compound	symmetry	case	measured	theory	remark	result
chalcopyrite-type CuPN2	-	tellurium substituting for copper, on 1 of 8 sublattice sites	-	r²SCAN+rVV10	-	cell spin magnetic moment 1 μB; largest atomic spin magnetic moment 0.184 μB
Ba4CaAl5Sn	P-6m2	zinc substituting for tin, on 1 of 4 sublattice sites	-	PBEsol	-	substitutional energy 2.0 eV
MAX-phase niobium gallium carbide	-	gold substituting for niobium, on 1 of 16 sublattice sites	-	r²SCAN	-	unit cell dimension a 3.130 Å; lattice constant c 13.73 Å; ⟨d⟩ from the doped site to its 3 NNs 2.526 Å; atomic volume change ΔΩ/Ω_0 0.739 %
(111)-oriented L12 Pt3Sn surface	Pm-3m	film 9.3 angstroms in thickness	-	HSE06	doubtful: it includes the strain energy of another functional's geometry	surface energy γ 1.5 J m-2
Rb2CrF5	P4/mmm	neutral fluorine-site vacancy (5-fold site), 32-atom simulation cell, with respect to the elemental phases	-	r²SCAN	-	E_form 5.3 eV
(001)-oriented Al2GeO5 surface	Cmcm	film 9.4 angstroms in thickness	-	SCAN	doubtful: it includes the strain energy of another functional's geometry	surface energy γ 1.6 J m-2
Pt2S2SeTe	P3m1	neutral interstitial hydrogen, 36-atom simulation cell, with respect to the elemental phases	-	HSE06+D3(BJ)	doubtful: it includes the strain energy of another functional's geometry	E_form 0.5 eV
RbLiCrO4	P63	-	-	DD-r²SCANH	-	calculated widest band gap in the vicinity of the Fermi level 6.519 eV; calculated energy gap between occupied and unoccupied states 6.519 eV
La2Cu4As3P	Amm2	-	-	MACE-MPA-0 (machine-learned potential)	-	transverse acoustic velocity v_T in polycrystalline form 2.027 km s⁻¹; θ_D from elastic constants 257.1 K
BaTeSe2	C2/c	-	-	HSE06	-	effective mass of electrons 0.22 m_e
Au6Ag5Ge	Immm	-	-	PET-OMat-S (machine-learned potential)	-	bulk modulus B 103 GPa
mercury polonide (HgPo)	P3121	-	HgPo (Fm-3m): volume 30.52 Å³/atom (diffraction)	PET-MAD-S 1.6 (machine-learned potential)	-	cell volume per atom 34 A^3/atom
Co8Al	I4/mmm	(001) surface, 7.0 Å film	-	PET-OMat-S (machine-learned potential)	-	surface energy γ 2.5 J m-2
CsRbLi2Mo2O8	P3	-	-	PBEsol	-	Hill shear modulus 10.21 GPa; isotropic Young's modulus in the Voigt–Reuss–Hill (VRH) scheme 26.84 GPa; maximum phonon frequency at Γ (simulation cell) 921.1 cm^-1; mixing enthalpy with respect to P63 RbLiMoO4 and P63 CsLiMoO4 0.964 meV per atom; polycrystalline Poisson's ratio ν (Hill average) 0.314; longitudinal sound speed in the polycrystalline material 3.264 km s⁻¹
TaFeGe	Pnma	-	-	PBEsol	-	density of states within about 0.4 eV of the Fermi energy 0.761 states/eV per atom
(001)-oriented YbAuIn2 surface	Cmcm	film 7.5 angstroms in thickness	-	PBEsol	-	mean NN distance 2.905 Å; film thickness measured between the outermost atomic centers 6.480 Å; minimum nearest-neighbour distance 2.827 Å
Li2NiO3	C2/m	Co substituting for Ni, 1 in 12	-	r²SCAN	-	cell spin magnetic moment 1 μB; largest atomic spin magnetic moment 0.822 μB
Hg5ZnTe6	Pmm2	antimony substituting for mercury (site 1 of 3), on 1 of 10 sublattice sites	-	PBEsol	-	calculated energy gap between occupied and unoccupied states 0.000 eV
(101)-oriented PdIn4 surface	P4/nbm	film 6.4 angstroms in thickness	-	r²SCAN	-	calculated E_g 0.0 eV
Ta2W3Mo4	P-3m1	V substituting for Mo (next to 1 Mo, 3 Ta and 4 W), 1 in 16	-	r²SCAN	-	density of states within about 0.4 eV of the Fermi energy 0.403 states/eV per atom
(101)-oriented Cu2SiSe4 surface	I-42m	film 4.7 angstroms in thickness	-	WC	-	E_vac − E_F 5.7 eV
(10-11)-oriented CoPt2Cu2 surface	R-3m	film 9.2 angstroms in thickness	-	r²SCAN	-	E_vac − E_F 5.0 eV
CuBS2	I-42d	Ta substituting for Cu, 1 in 8	-	LDA	doubtful: it includes the strain energy of another functional's geometry	substitutional energy 3.3 eV
Al5GaN2As4	Cm	-	-	PET-OMAD-S (machine-learned potential)	-	Hill shear modulus 39.01 GPa; isotropic Young's modulus in the Voigt–Reuss–Hill (VRH) scheme 101.2 GPa; maximum phonon frequency at Γ (simulation cell) 614.2 cm^-1; polycrystalline Poisson's ratio ν (Hill average) 0.297; Vickers hardness (empirical model) 5.891 GPa; longitudinal sound speed in the polycrystalline material 5.786 km s⁻¹